DFT results

Task: estimate the MACE-MPA-0 (machine-learned potential) result for MoFe₅ (#189).
Answer: wavenumber of the lowest-lying optical phonon at the Brillouin zone centre (negative if imaginary) 62.26 1/cm

Task: estimate the MACE-MPA-0 (machine-learned potential) result for Ba₂ScBiZr₂O₉ (#65).
Answer: wavenumber of the lowest-lying optical phonon at the Brillouin zone centre (negative if imaginary) -188.8 1/cm

Task: estimate the PET-OMat-S (machine-learned potential) result for Ca₂IrNi₃P₄ (#115).
Answer: wavenumber of the lowest-lying optical phonon at the Brillouin zone centre (negative if imaginary) 93.60 1/cm

Task: estimate the GGA-PBEsol result for Sn2TaZrO6 (R3m).
Answer: wavenumber of the lowest-lying optical phonon at the Brillouin zone centre (negative if imaginary) -55.69 1/cm

Q: What does r²SCAN give for Ta₃Ni (#223)?
A: The wavenumber of the lowest-lying optical phonon at the Brillouin zone centre (negative if imaginary) is 91.03 1/cm.

Task: estimate the rev-vdW-DF2 result for Co₂PtAl₃ (#123).
Answer: wavenumber of the lowest-lying optical phonon at the Brillouin zone centre (negative if imaginary) 73.39 1/cm

Task: estimate the MACE-MPA-0 (machine-learned potential) result for Sc₂TiInO₆ (#146).
Answer: wavenumber of the lowest-lying optical phonon at the Brillouin zone centre (negative if imaginary) 141.8 1/cm

Task: estimate the MACE-MPA-0 (machine-learned potential) result for BaCuBiS₃ (#11).
Answer: wavenumber of the lowest-lying optical phonon at the Brillouin zone centre (negative if imaginary) 41.56 1/cm

Task: estimate the MACE-MPA-0 (machine-learned potential) result for In₃Sb₂As (#119).
Answer: wavenumber of the lowest-lying optical phonon at the Brillouin zone centre (negative if imaginary) 43.67 1/cm

Q: What does PET-OMat-S (machine-learned potential) give for Fe₂Ni₃Pd₄ (#12)?
A: The wavenumber of the lowest-lying optical phonon at the Brillouin zone centre (negative if imaginary) is 92.11 1/cm.

Task: estimate the rVV10 result for YPdAl₅ (#123).
Answer: wavenumber of the lowest-lying optical phonon at the Brillouin zone centre (negative if imaginary) 126.6 1/cm

Task: estimate the PET-OMat-S (machine-learned potential) result for MgIn₃ (#221).
Answer: wavenumber of the lowest-lying optical phonon at the Brillouin zone centre (negative if imaginary) 60.56 1/cm

Q: What does HSE give for Ti₄TaC₅ (#87)?
A: The wavenumber of the lowest-lying optical phonon at the Brillouin zone centre (negative if imaginary) is 215.5 1/cm.

Task: estimate the GGA-PBEsol result for SrC2 (P-1).
Answer: wavenumber of the lowest-lying optical phonon at the Brillouin zone centre (negative if imaginary) 204.3 1/cm

Task: estimate the GGA-PBEsol result for KPN₂ (#227).
Answer: wavenumber of the lowest-lying optical phonon at the Brillouin zone centre (negative if imaginary) -243.2 1/cm, mean clamped-ion dielectric constant 4.205, n_avg (long-wavelength limit, mean over directions) 2.051 and signed birefringence (n_ε − n_ω) 0.000

Task: estimate the EAM (force field) result for Fe₂Pd₅ (#15).
Answer: wavenumber of the lowest-lying optical phonon at the Brillouin zone centre (negative if imaginary) 80.36 1/cm

Q: What does SevenNet-0 (machine-learned potential) give for YPd₂Zn (#51)?
A: The wavenumber of the lowest-lying optical phonon at the Brillouin zone centre (negative if imaginary) is 23.43 1/cm.

Task: estimate the PET-OMat-S (machine-learned potential) result for Lu₃NiGa₂In₃ (#189).
Answer: wavenumber of the lowest-lying optical phonon at the Brillouin zone centre (negative if imaginary) 81.83 1/cm

Task: estimate the PET-OMat-S (machine-learned potential) result for CoRh₃Sb₄S₄ (#146).
Answer: wavenumber of the lowest-lying optical phonon at the Brillouin zone centre (negative if imaginary) 101.6 1/cm

Q: What does SevenNet-l3i5 (machine-learned potential) give for VNiSi (P63/mmc)?
A: The wavenumber of the lowest-lying optical phonon at the Brillouin zone centre (negative if imaginary) is 151.1 1/cm.

Q: What does GGA-PBEsol give for MgTa₂O₆ (#12)?
A: The wavenumber of the lowest-lying optical phonon at the Brillouin zone centre (negative if imaginary) is -98.79 1/cm, the onset of the high-absorption region (α ≥ 10/μm) is 4.706 eV, the reflectivity at 589 nm is 14.50 %, the RI at 589 nm is 2.230, the extinction coefficient at 589 nm is 0.000 and the RI at 193 nm is 2.007.
Measurements on MgTa2O6 (P42/mnm) find a refractive index of 2.18 (along c, direct focusing in a polarizing microscope).

Q: What does rVV10 give for TaPt₃S₃Se₅ (#156)?
A: The wavenumber of the lowest-lying optical phonon at the Brillouin zone centre (negative if imaginary) is 19.44 1/cm.

Q: What does GGA-PBEsol give for WPdNi₂Ge₂ (#99)?
A: The wavenumber of the lowest-lying optical phonon at the Brillouin zone centre (negative if imaginary) is 89.30 1/cm.

Q: What does MACE-MPA-0 (machine-learned potential) give for BaFe₂Sb₄O₁₄ (#15)?
A: The wavenumber of the lowest-lying optical phonon at the Brillouin zone centre (negative if imaginary) is 14.33 1/cm.

Task: estimate the GGA-PBEsol result for Hf3ZrSi2Te2 (P3m1).
Answer: wavenumber of the lowest-lying optical phonon at the Brillouin zone centre (negative if imaginary) 75.96 1/cm

Task: estimate the r2SCAN+D3(BJ) result for C₇H₉NO₆S (#2) (at 1 GPa).
Answer: wavenumber of the lowest-lying optical phonon at the Brillouin zone centre (negative if imaginary) 53.93 1/cm

Q: What does GGA-PBEsol give for YAgCuPb (#216)?
A: The wavenumber of the lowest-lying optical phonon at the Brillouin zone centre (negative if imaginary) is 94.92 1/cm.

Task: estimate the MACE-MPA-0 (machine-learned potential) result for V₂Rh₃Pt (#65).
Answer: wavenumber of the lowest-lying optical phonon at the Brillouin zone centre (negative if imaginary) 93.99 1/cm

Q: What does MACE-MPA-0 (machine-learned potential) give for In₇P₂As₂Sb₃ (#160)?
A: The wavenumber of the lowest-lying optical phonon at the Brillouin zone centre (negative if imaginary) is 20.60 1/cm.

Q: What does HSE give for ordered ZnSn₀.₅Si₀.₅P₂ (#82)?
A: The wavenumber of the lowest-lying optical phonon at the Brillouin zone centre (negative if imaginary) is 96.04 1/cm.

Task: estimate the r²SCAN result for BaGe₄O₉ (#150).
Answer: wavenumber of the lowest-lying optical phonon at the Brillouin zone centre (negative if imaginary) 51.94 1/cm, mean clamped-ion dielectric constant 3.240, n_avg (long-wavelength limit, mean over directions) 1.800 and signed birefringence (n_ε − n_ω) -0.020
As measured, BaGe4O9 (P321) has a refractive index of 1.783 (at 589 nm, along c, polarizing microscope).

Q: What does r²SCAN give for PuRh₃ (#221) (+3.6% biaxial strain in the (111) plane, other dimensions held)?
A: The wavenumber of the lowest-lying optical phonon at the Brillouin zone centre (negative if imaginary) is 98.91 1/cm.